First-principles data

InGaAl2N4 [C2/m] / r2SCAN / lowest q = 0 optical phonon frequency ν_opt (minus sign if imaginary) 144.0 1/cm
Ta4CN [C2/m] / r2SCAN / lowest q = 0 optical phonon frequency ν_opt (minus sign if imaginary) 106.7 1/cm
Ti2CoAl3 [R-3m], at p = 2 GPa / EAM (force field) (remark: doubtful: it relaxed to a cell whose proportions differ from the given one's by over 8%) / lowest q = 0 optical phonon frequency ν_opt (minus sign if imaginary) -40.35 1/cm
YScNi4Ga2 [P-6m2] / SevenNet-l3i5 (machine-learned potential) / lowest q = 0 optical phonon frequency ν_opt (minus sign if imaginary) 75.59 1/cm
6H-SiC / r2SCAN+D3(BJ) / lowest q = 0 optical phonon frequency ν_opt (minus sign if imaginary) 147.2 1/cm / one-third of the trace of the high-frequency dielectric tensor 6.584 / directionally averaged long-wavelength refractive index 2.566 / optical anisotropy Δn (ne − no) 0.039; vs observed: electronic permittivity = 6.7 (6H, 300 K), refractive index = 2.6 (6H, visible range), size of the birefringence = 0.043 (6-layer polytype, at 589 nm, Thibault's sodium-light value)
ordered In0.25Al0.75As0.25Sb0.75 [Cm], at p = 3 GPa / PBEsol / lowest q = 0 optical phonon frequency ν_opt (minus sign if imaginary) 28.66 1/cm
Si6GeCSn4 [C2] / r2SCAN / lowest q = 0 optical phonon frequency ν_opt (minus sign if imaginary) 71.60 1/cm
ordered Rb0.5Cs0.5ScSe2 [P-6m2] / r2SCAN / lowest q = 0 optical phonon frequency ν_opt (minus sign if imaginary) 41.11 1/cm / one-third of the trace of the high-frequency dielectric tensor 5.807 / directionally averaged long-wavelength refractive index 2.410 / optical anisotropy Δn (ne − no) -0.322
MnP-type PdSi, -1.2% biaxial strain parallel to (100) / r2SCAN / lowest q = 0 optical phonon frequency ν_opt (minus sign if imaginary) 89.86 1/cm
Cr2Co [Fd-3m], -0.5% biaxial strain parallel to (111) / MEAM (force field) / lowest q = 0 optical phonon frequency ν_opt (minus sign if imaginary) 383.5 1/cm
CuGeSbTe [R3m], [0001]–[11-20] shear strain: +3.6% / LDA / lowest q = 0 optical phonon frequency ν_opt (minus sign if imaginary) 40.35 1/cm
W2CuRh [Pmm2] / HSE06 / lowest q = 0 optical phonon frequency ν_opt (minus sign if imaginary) 63.65 1/cm
ordered LuIn0.5Ga0.5N2 [Amm2] / PET-MAD-S 1.6+D3(BJ) (machine-learned potential) / lowest q = 0 optical phonon frequency ν_opt (minus sign if imaginary) 56.51 1/cm
La6InAgZn4 [I4/mmm], in the unit cell of Y6InAgZn4 / MACE-MPA-0 (machine-learned potential) / lowest q = 0 optical phonon frequency ν_opt (minus sign if imaginary) -35.47 1/cm
V6SnSb [Pm-3] / HSE06 / lowest q = 0 optical phonon frequency ν_opt (minus sign if imaginary) 100.7 1/cm
Ga4Pb [I4/m], in the unit cell of Al4Pb / optB88-vdW (remark: doubtful: the pseudopotential, basis or grid may have caused an error) / lowest q = 0 optical phonon frequency ν_opt (minus sign if imaginary) 70.63 1/cm